Simulation summary

Compound & Symmetry & System & experiment & Functional & Remark & Result \\
\hline
triclinic Zn₂InAl₃O₈ & P1, #1 & Ti(Al) center (site 3 of 3), 1/6 substitution & - & DFT (r2SCAN) & doubtful: the moment doesn't fit the electron count, so bands are partly filled on this k-mesh & calculated widest band gap in the vicinity of the Fermi level 2.724 eV; calculated E_gap (HOMO-LUMO) 0.000 eV \\
orthorhombic GdMnGe₂O₇ & Cmme, #67 & S(O) center (next to 2 Ge), 1/28 substitution & - & RS-DDH & - & calculated widest band gap in the vicinity of the Fermi level 2.899 eV; calculated E_gap (HOMO-LUMO) 2.899 eV; M_tot per cell 44 Bohr magnetons; largest atomic spin magnetic moment 6.935 Bohr magnetons \\
Pb3Sn2S4Se & Imm2 & neutral Sn vacancy (site 2 of 2), 30-atom cell & - & hybrid DFT (HSE06) & - & calculated widest band gap in the vicinity of the Fermi level 0.284 eV; calculated E_gap (HOMO-LUMO) 0.284 eV \\
orthorhombic CsHg₂InSe₄ & I222, #23 & - & - & vdW-DF3-opt2 & - & calculated widest band gap in the vicinity of the Fermi level 1.405 eV; calculated E_gap (HOMO-LUMO) 1.405 eV \\
trigonal NbVI₆ & P-31m, #162 & v(I)⁰ center, 24-atom simulation cell & - & r²SCAN0 & doubtful & calculated widest band gap in the vicinity of the Fermi level 1.583 eV; calculated E_gap (HOMO-LUMO) 1.583 eV \\
tetragonal SnGe₆Si & I-4, #82 & B(Ge) center (site 3 of 3), 1/24 substitution & - & hybrid DFT (HSE06) & - & calculated widest band gap in the vicinity of the Fermi level 0.710 eV; calculated E_gap (HOMO-LUMO) 0.000 eV \\
tetragonal barium tungstate & - & - & - & HSE12s & - & calculated widest band gap in the vicinity of the Fermi level 6.730 eV; calculated E_gap (HOMO-LUMO) 6.730 eV \\
scheelite strontium tungstate & - & Hf(W) center, with 12.5% hafnium & - & DFT (r2SCAN) & - & calculated widest band gap in the vicinity of the Fermi level 4.132 eV; calculated E_gap (HOMO-LUMO) 0.000 eV \\
trigonal Sc₃In₂GaN₆ & P-3m1, #164 & P(N) center (next to 3 Ga and 3 In), 1/18 substitution & - & hybrid DFT (HSE06) & - & calculated widest band gap in the vicinity of the Fermi level 1.563 eV; calculated E_gap (HOMO-LUMO) 1.563 eV \\
InGa3Al2As6 & P1 & neutral Li interstitial, 36-atom cell & - & hybrid DFT (HSE06) & - & calculated widest band gap in the vicinity of the Fermi level 1.579 eV; calculated E_gap (HOMO-LUMO) 0.000 eV \\
trigonal Bi₂Sb₄SeTe₈ & P3m1, #156 & Bi(Te)⁰ center (site 3 of 8), 45-atom simulation cell & - & HSE06+D3(BJ) & - & calculated widest band gap in the vicinity of the Fermi level 0.361 eV; calculated E_gap (HOMO-LUMO) 0.000 eV \\
FeGa3 & P42/mnm & Be substituting for Ga (2-fold site), 1 in 24 & - & hybrid DFT (HSE06) & - & calculated widest band gap in the vicinity of the Fermi level 0.576 eV; calculated E_gap (HOMO-LUMO) 0.000 eV \\
trigonal Bi₅SbS₄Te₅ & P3m1, #156 & P(S) center (site 2 of 4), with 8.33% phosphorus & - & HSE06+D3(BJ) & - & calculated widest band gap in the vicinity of the Fermi level 0.567 eV; calculated E_gap (HOMO-LUMO) 0.000 eV \\
AgInTe2 & I-42d & - & band gap = 0.96 eV (chalcopyrite) & sX-LDA & - & calculated widest band gap in the vicinity of the Fermi level 0.747 eV; calculated E_gap (HOMO-LUMO) 0.747 eV \\
trigonal Na₃InCl₆ & - & Te(Cl) center, 1/24 substitution & - & r²SCAN+rVV10 & - & calculated widest band gap in the vicinity of the Fermi level 1.741 eV; calculated E_gap (HOMO-LUMO) 0.843 eV \\
trigonal AuAgF₆ & P312, #149 & Cuᵢ⁰ center, 24-atom simulation cell & - & DFT (r2SCAN) & - & calculated widest band gap in the vicinity of the Fermi level 0.324 eV; calculated E_gap (HOMO-LUMO) 0.123 eV \\
rhombohedral Cd₇Se₂Te₅ & R3m, #160 & Hᵢ⁰ center, 42-atom simulation cell & Cd7Se2Te5 (alloy, F-43m): band gap = 1.39 eV (film, 295 K, band-edge) & hybrid DFT (HSE06) & - & calculated widest band gap in the vicinity of the Fermi level 0.696 eV; calculated E_gap (HOMO-LUMO) 0.000 eV \\
α-As2Te3 & C2/m & - & band gap = 1.0 eV (monoclinic, 0 K) & r²SCAN+D3(BJ) & - & calculated widest band gap in the vicinity of the Fermi level 0.597 eV; calculated E_gap (HOMO-LUMO) 0.597 eV \\
monoclinic Cd₂HgTe₃ & Cc, #9 & - & - & hybrid DFT (HSE06) & - & calculated widest band gap in the vicinity of the Fermi level 0.949 eV; calculated E_gap (HOMO-LUMO) 0.949 eV \\
monoclinic CdIn₂S₂Se₂ & C2, #5 & Te(S) center, 1/10 substitution & undoped CdIn2S2Se2 (phase not stated): band gap = 1.95 eV (298 K) & hybrid DFT (HSE06) & - & calculated widest band gap in the vicinity of the Fermi level 1.997 eV; calculated E_gap (HOMO-LUMO) 1.997 eV \\
orthorhombic BaVO₃Cl & Pnma, #62 & I(Cl) center, 1/8 substitution & - & hybrid DFT (HSE06) & - & calculated widest band gap in the vicinity of the Fermi level 2.894 eV; calculated E_gap (HOMO-LUMO) 2.894 eV \\
CdZn6O7 & Imm2 & - & - & DD-PBE0 & - & calculated widest band gap in the vicinity of the Fermi level 2.305 eV; calculated E_gap (HOMO-LUMO) 2.305 eV \\
trigonal K₂Pb₂AsSb & P3m1, #156 & - & - & hybrid DFT (HSE06) & - & calculated widest band gap in the vicinity of the Fermi level 0.596 eV; calculated E_gap (HOMO-LUMO) 0.596 eV \\
orthorhombic LaTaN₂O & Pbcm, #57 & V(Ta)⁰ center, 40-atom simulation cell & undoped LaTaN2O (C2/m): band gap = 1.99 eV (powder, diffuse reflectance) & hybrid DFT (HSE06) & - & calculated widest band gap in the vicinity of the Fermi level 0.755 eV; calculated E_gap (HOMO-LUMO) 0.000 eV; M_tot per cell 5 Bohr magnetons; largest atomic spin magnetic moment 0.829 Bohr magnetons \\